First-principles data

We ran PET-MAD-S 1.6 (machine-learned potential) on W2MoSi6 (space group C222, No. 21) (+1% (010) biaxial strain) and found that its atomic volume is 13.5 Å³/atom. When ordered Mg0.5Zn0.5O (space group R3m, No. 160) (-2.25% (10-10) biaxial strain) is calculated with AM05, the atomic volume is 11.8 Å³/atom. We ran GGA-PBEsol on BaPbTi2O6 (space group Pm, No. 6) (-1% (001) biaxial strain) and found that its atomic volume is 12.4 Å³/atom. When H2CdO2 (Cm) is measured, the volume is 9.85 Å³/atom (diffraction). When H2CdO2 (space group P3m1, No. 156) is calculated with LDA, the atomic volume is 9.7 Å³/atom. In experiments on FeNi (P4/mmm), the volume is 11.49 Å³/atom (diffraction). When FeNi (space group Pm-3m, No. 221) is calculated with GGA-PBEsol, the atomic volume is 11.1 Å³/atom. When RhCo3 (space group R-3m, No. 166) is calculated with PET-OMat-S (machine-learned potential), the atomic volume is 11.9 Å³/atom. When GaAlO3 (space group Cm, No. 8) (uniaxially strained by +1.5% along [100]) is calculated with SevenNet-l3i5 (machine-learned potential), the atomic volume is 10.4 Å³/atom. When YSc4InN6 (space group Amm2, No. 38) (-1.2% (001) biaxial strain) is calculated with r²SCAN, the atomic volume is 14.2 Å³/atom. When TaSi3C4 (space group P3m1, No. 156) is calculated with rev-vdW-DF2, the atomic volume is 11.4 Å³/atom. We ran MACE-MPA-0 (machine-learned potential) on NbW2 (space group Fmmm) (+0.8% biaxial strain in the (001) plane) and found that its atomic volume is 16.8 Å³/atom. We ran GGA-PBEsol on AgCu2Sn (space group P-6m2, No. 187) (-1.6% (0001) biaxial strain) and found that its atomic volume is 17.1 Å³/atom. We ran GGA-PBEsol on LiFeHf2O6 (space group Amm2) (remark: not the ground state) and found that its atomic volume is 13.4 Å³/atom. When K2PbSnI6 (space group P4/mmm) is calculated with PET-OMat-S (machine-learned potential), the atomic volume is 50.2 Å³/atom. We ran MACE-MPA-0+D3(BJ) (machine-learned potential) on HfZrS3Se (space group P3m1, No. 156) (+3.6% (0001) biaxial strain) and found that its atomic volume is 23.7 Å³/atom. When AuInH4 (space group Cmmm, No. 65) is calculated with PBE+D3(BJ), the atomic volume is 11.7 Å³/atom. We ran MACE-MPA-0 (machine-learned potential) on ordered Hf0.25Ti0.75O2 (space group Cm, No. 8) (+2.4% (001) biaxial strain) and found that its atomic volume is 13.3 Å³/atom. We ran GGA-PBE on Lu2ScTl9 (space group P-3m1, No. 164) and found that its atomic volume is 26.5 Å³/atom. We ran vdW-DF on TiIr3O8 (space group C2/m) (at 10 GPa) and found that its atomic volume is 10.8 Å³/atom. When In2GaAlO6 (space group R3, No. 146) is calculated with SevenNet-l3i5 (machine-learned potential), the atomic volume is 11.3 Å³/atom. We ran LDA on TiWO5 (space group I4mm) and found that its atomic volume is 17.1 Å³/atom. When TiMoCo4 (space group F-43m) is calculated with GGA-PBEsol, the atomic volume is 11.7 Å³/atom. When ordered Zr0.25Ti0.75O2 (space group P-4m2, No. 115) (-2.4% (110) biaxial strain) is calculated with PET-OMAD-S (machine-learned potential), the atomic volume is 11.8 Å³/atom. When ordered Ge0.2Si0.8C (space group P3m1, No. 156) is calculated with PET-OMAD-S (machine-learned potential), the atomic volume is 10.7 Å³/atom. When ordered Ge0.75Sn0.25 (space group P3m1, No. 156) is calculated with GGA-PBEsol, the atomic volume is 25.7 Å³/atom. In the lab, unstrained Ge (Fd-3m) shows a volume of 22.63 Å³/atom (diffraction). When 4H-Ge (space group P63/mmc) (+2% biaxial strain in the (0001) plane) is calculated with GGA-PBEsol, the atomic volume is 23.7 Å³/atom. When CaNi2Si2 (space group I4/mmm, No. 139) (pressurized to 6 GPa) is calculated with PET-MAD-S 1.6 (machine-learned potential), the atomic volume is 14.3 Å³/atom. We ran r2SCAN+D3(BJ)-ATM on chalcopyrite CuGaTe2 (space group I-42d) (-0.8% biaxial strain in the (001) plane) and found that its atomic volume is 26.7 Å³/atom. When La2Pd4Ga3Al3 (space group P6/mmm) (-1% biaxial strain in the (10-10) plane) is calculated with PET-OMat-S (machine-learned potential), the atomic volume is 18.6 Å³/atom. When CrMoN2 (space group P-3m1, No. 164) is calculated with MACE-MPA-0 (machine-learned potential), the atomic volume is 9.3 Å³/atom. When SbGa2PAs2 (space group Imm2, No. 44) is calculated with PET-OMat-S (machine-learned potential), the atomic volume is 26.3 Å³/atom. When Mg2TiGeO6 (space group R3) (-0.8% biaxial strain in the (10-10) plane) is calculated with MACE-MPA-0 (machine-learned potential), the atomic volume is 10.2 Å³/atom. In the lab, unstrained CdTe (F-43m) shows a volume of 34.01 Å³/atom (diffraction). When wurtzite CdTe (space group P63mc) (+0.5% uniaxial strain along [1-100]) is calculated with GGA-PBEsol, the atomic volume is 33.9 Å³/atom.